Calculated properties

At the PBEsol level, Cs6CuAgO2 in P-6m2 shows a formation energy per atom of -0.53 eV per atom. According to PBEsol, Sr3CdGe4Si in Cm, #8 has a formation energy per atom of -0.45 eV per atom. According to PBE, delta′-niobium(III) nitride in P6_3/mmc, #194 has a formation energy per atom of -1.15 eV per atom. In experiments on NbN (phase not stated), the formation enthalpy is -59 kcal/mol (298 K). According to PBE, Hf2ZrTaSi8 in C222, #21 has a formation energy per atom of -0.51 eV per atom. According to LDA, cubic tripotassium bismuthide has a formation energy per atom of -0.45 eV per atom. In the lab, K3Bi (Na3Bi type, P63/mmc) shows a formation enthalpy of -54.1 kcal/mol (298 K). At the PET-OMAD-S (machine-learned potential) level, SnGeCSi9 in Cm, #8 shows a formation energy per atom of 0.19 eV per atom. At the WC level, TiSiC2 in R3m, #160 (remark: doubtful: it includes the strain energy of another functional's geometry) shows a formation energy per atom of -0.11 eV per atom. At the PET-OMAD-S (machine-learned potential) level, ordered W0.5Mo0.5N in P-6m2, #187 shows a formation energy per atom of -0.43 eV per atom. According to PBE, Mn2Co2AlIn3 in Fmmm, #69 has a formation energy per atom of 0.15 eV per atom. According to r2SCAN, Mn2Fe3Pt3Ni4 in Pm, #6 (remark: doubtful: it includes the strain energy of another functional's geometry) has a formation energy per atom of -0.23 eV per atom. At the PBEsol level, wurtzite AlSb in P63mc shows a formation energy per atom of -0.11 eV per atom. As measured, AlSb (F-43m) has a formation enthalpy of -50.4 kJ/mol, or -0.2612 eV/atom (298 K, tabulated standard enthalpy). According to r2SCAN+rVV10, TaN (tantalum(III) nitride) in P6_3/mmc, #194 (remark: doubtful: it includes the strain energy of another functional's geometry) has a formation energy per atom of -1.15 eV per atom. As measured, TaN (phase not stated) has a formation enthalpy of -252.3 kJ/mol (298 K). At the PBE+rVV10L level, a two-dimensional (2D) nanosheet of Fe2AsI in P4mm, #99 (1 layer) (remark: doubtful: it includes the strain energy of another functional's geometry) shows a formation energy per atom of 0.13 eV per atom. According to PBE, Al2CS in P3m1, #156 (remark: doubtful: it includes the strain energy of another functional's geometry) has a formation energy per atom of -0.47 eV per atom. At the PBE level, Sc3AlGa2N6 in C2/m, #12 shows a formation energy per atom of -1.10 eV per atom. According to MACE-MPA-0 (machine-learned potential), GeGaSbTe4 in R3m (remark: doubtful: it includes the strain energy of another functional's geometry) has a formation energy per atom of -0.17 eV per atom. At the r2SCAN level, CrB in Cmcm (remark: doubtful: it includes the strain energy of another functional's geometry) shows a formation energy per atom of -0.41 eV per atom. Measurements on CrB (Cmcm) find a formation enthalpy of -75.4 kJ/mol (orthorhombic). At the r2SCAN level, TiV4Si3 in I4/mcm, #140 (remark: doubtful: it includes the strain energy of another functional's geometry) shows a formation energy per atom of -0.59 eV per atom. According to r2SCAN, Pb6Te2SSe3 in Cm, #8 has a formation energy per atom of -0.56 eV per atom. According to LDA, CsCl-type MgSc has a formation energy per atom of -0.02 eV per atom. According to SevenNet-l3i5 (machine-learned potential), Ir4Pt2CoNiSi8 in Cm has a formation energy per atom of -0.65 eV per atom. According to PBEsol+D3(BJ), β-AlGaO3 in C2/m, #12 (remark: doubtful: it includes the strain energy of another functional's geometry) has a formation energy per atom of -2.49 eV per atom. According to PBEsol, Cs2SnBrCl5 in I4mm, #107 has a formation energy per atom of -1.56 eV per atom. According to LDA, Ba2TiRuO6 in P4/mmm, #123 has a formation energy per atom of -2.86 eV per atom. According to r2SCAN, MgCd4HgSe6 in Cm, #8 has a formation energy per atom of -0.78 eV per atom. At the PBEsol level, K2NaLiTa4O12 in Amm2, #38 shows a formation energy per atom of -2.72 eV per atom. According to r2SCAN+rVV10, TiNbCN in C2/m (remark: doubtful: it includes the strain energy of another functional's geometry) has a formation energy per atom of -1.30 eV per atom. According to PET-OMat-S (machine-learned potential), OsCoSb4 in P2/m has a formation energy per atom of -0.07 eV per atom. At the PET-OMat-S (machine-learned potential) level, FeCu5PtNi in Amm2 shows a formation energy per atom of -0.01 eV per atom. According to SevenNet-0 (machine-learned potential), K2Na5AgSe4 in Cm, #8 has a formation energy per atom of -0.96 eV per atom. At the r2SCAN+rVV10 level, HfZrTi2O8 in P422, #89 shows a formation energy per atom of -3.65 eV per atom. According to PET-MAD-S 1.6 (machine-learned potential), SnSe2 in Fd-3m has a formation energy per atom of -0.42 eV per atom. As measured, SnSe2 (P-3m1) has a formation enthalpy of -121.34 kJ/mol.